In experiments on SnO2 (rutile, P42/mnm), the ionisation energy is 8.5 eV. Calculations on the rutile SnO2(110) surface [P42/mnm, No. 136] with r²SCAN yield an ionization potential of 7.68 eV.
Measurements on TaC (B1, Fm-3m) find a cohesive energy of 1635 kJ/mol, or 8.473 eV per atom. Measurements on TaC (fcc, Fm-3m) find a density of 14.5 g/cm³. With r2SCAN+rVV10, we obtain for TaC [P63/mmc] a density of 14.52 g/cm³, an energy above competing phases of 10 meV/atom, a cohesive energy of 8.73 eV/atom and a states at Fermi level of 0.24 per eV per atom.